Within PBEsol, the (11-20) face of Y2Ni2BiSb (yttrium nickel bismuth antimonide) [R3m] (8.9 Å thick film) is found to have a ⟨d_NN⟩ of 2.622 Å, a slab thickness d between the centres of the outermost atoms of 7.113 Å and a minimum interatomic distance of 2.529 Å.
The (100) face of marcasite-type copper diselenide (7.5 Å thick film) was studied in PBE, where its near-Fermi-level density of states (DOS, window half-width ≈ 0.2 eV) equals 0.597 states/eV per atom.
The (100) surface of Al5PAs4 [I-4] (13.4 Å film) was studied in LDA, where its EA equals 4.48 eV.
Within r²SCAN, a neutral In-on-Al antisite in InB5Al2N8 [I-4m2] (32-atom cell, from the pure elements) (remark: doubtful) is found to have a ΔE_f of 5.19 eV.
BiSbSe2Te [R3m] was studied in LDA, where its ΔE_f equals -0.20 eV/atom.
Within PBEsol, Fe2Co5 [C2/m] is found to have a minimum interatomic distance of 2.434 Å.
The (11-20) face of ordered InP0.4As0.2Sb0.4 [R3m] (6.5 Å thick film) was studied in HSEsol, where its ionization energy equals 5.28 eV.
Within LDA, a two-dimensional crystal of TaWS4 (tantalum tungsten sulfide) is found to have a near-Fermi-level density of states (DOS, window half-width ≈ 0.4 eV) of 0.414 states/eV per atom.
The (0001) face of GeSb2Se2Te2 [R-3m] (13.0 Å thick film) was studied in PBEsol, where its γ_surf equals 0.27 J/m2.
Within HSE06@PBE, the (11-20) face of lithium bismuthate [R-3c] (10.8 Å thick film) is found to have a calculated energy gap of 1.25 eV. Experimentally, bulk LiBiO3 (Pccn) has an optical gap of 1.7 eV (diffuse reflectance).
Within r²SCAN, a neutral magnesium-on-gold antisite in Mg-Au-Ag compound Mg6AuAg [P4/mmm] (supercell size: 32 atoms, reference: pure elements) (remark: doubtful: it includes the strain energy of another functional's geometry) is found to have a ΔE_f of 1.86 eV.
TiHfCN [R3m] was studied in PBE, where its near-Fermi-level density of states (DOS, window half-width ≈ 0.2 eV) equals 0.295 states/eV per atom and its mean magnitude of the group velocity on the Fermi surface equals 6.738 10⁵ m/s.
The neutral hydrogen interstitial in body-centered cubic columbium (supercell of 32 atoms) was studied in PBE (remark: doubtful), where its near-Fermi-level density of states (DOS, window half-width ≈ 0.4 eV) equals 1.314 states/eV per atom.
A two-dimensional crystal of 4H-stannic sulfide (thickness of 2 layers) was studied in GLLB-SC, where its calculated energy gap equals 2.62 eV. As measured, bulk SnS2 (4-layer polytype, P63mc) has a band gap of 2.22 eV (optical absorption).
Within PBEsol, the (11-20) face of ordered Sn0.5Ge0.5Se0.5Te0.5 [R3m] (8.4 Å thick film) is found to have a γ_surf of 0.32 J/m2.
Within SevenNet-l3i5 (machine-learned potential), the (110) face of B2 RuZr (11.4 Å thick film) is found to have a γ_surf of 1.86 J/m2.
Within HSE06@PBE, zincblende cadmium(II) selenide [F-43m] is found to have a calculated energy gap of 1.37 eV. In experiments on CdSe (F-43m), the band gap is 1.7 eV (zincblende, 300 K).
Within PBEsol, the (001) face of pyrite-type tin(IV) oxide [Pa-3] (7.7 Å thick film) is found to have an EA of 6.43 eV. Measurements on SnO2 (P42/mnm) find an electron affinity of 4.5 eV.
Within PBEsol, the Cu-Au-Ag-Sn compound CuAu3Ag2Sn2 [Pn-3m] is found to have a near-Fermi-level density of states (DOS, window half-width ≈ 0.4 eV) of 0.243 states/eV per atom.
Within AM05, the (111) face of fluorite-type PtSn2 (7.4 Å thick film) is found to have a work function of 4.17 eV.
A neutral vacant tellurium site (site 2 of 3) in ordered MoSe0.5Te1.5 [P3m1] (supercell size: 24 atoms, reference: pure elements) was studied in rev-vdW-DF2, where its ΔE_f equals 2.78 eV.
ordered Si0.5Ge0.375Sn0.125 [Cm] was studied in PBE, where its near-Fermi-level density of states (DOS, window half-width ≈ 0.4 eV) equals 0.104 states/eV per atom.
Within PBEsol, the (11-20) surface of CuCrS2 [R3m] (6.9 Å film) is found to have a maximum spin magnetic moment on a single atom of 2.599 Bohr magnetons.
Within RPBE, Pb2ZrTiO6 [P4mm] (remark: doubtful: it includes the strain energy of another functional's geometry) is found to have a ΔE_f of -2.22 eV/atom.
Within LDA, a nickel atom occupying an aluminum lattice site in Th-Al compound ThAl2 [Fd-3m] (sublattice concentration 1/16) (remark: doubtful: it includes the strain energy of another functional's geometry) is found to have a substitution energy E_sub of 0.00 eV.
A mercury atom occupying an aluminum lattice site in Ga2AlN3 (gallium aluminum nitride) [Cmc21] (sublattice concentration 1/4) was studied in PBEsol, where its substitution energy E_sub equals 7.01 eV.
A zinc atom occupying a gallium lattice site (site 2 of 2) in ScInGa2O6 (scandium indium gallium oxide) [R3] (x_Zn = 25%) was studied in PBE+U, where its net spin magnetisation per cell equals 0.997 Bohr magnetons and its maximum spin magnetic moment on a single atom equals 0.111 Bohr magnetons.
Within HSE06@PBE, the (100) surface of TaNbO5 [Pmn21] (9.5 Å film) is found to have an ionization energy of 7.28 eV.
Within PBE, the (100) surface of Li2Bi2Se3S [Imm2] (14.0 Å film) (remark: doubtful: it includes the strain energy of another functional's geometry) is found to have a γ_surf of 0.22 J/m2.
The (010) face of ordered PtGe0.5Si0.5 [Pmc21] (12.2 Å thick film) was studied in PBE, where its work function equals 4.62 eV.
Within PBE, a tungsten atom occupying a tin lattice site in inverse spinel dizinc stannate [Imma] (sublattice concentration 1/4) (remark: doubtful: the moment doesn't fit the electron count, so bands are partly filled on this k-mesh) is found to have a calculated largest spacing between adjacent energy levels near the Fermi level of 1.008 eV and a calculated gap between the highest occupied and lowest unoccupied levels of 0.000 eV.
Within TPSS, a chlorine atom occupying a sulfur lattice site in zirconium silicon sulfide [P4/nmm] (sublattice concentration 1/8) is found to have a calculated gap between the highest occupied and lowest unoccupied levels of 0.000 eV.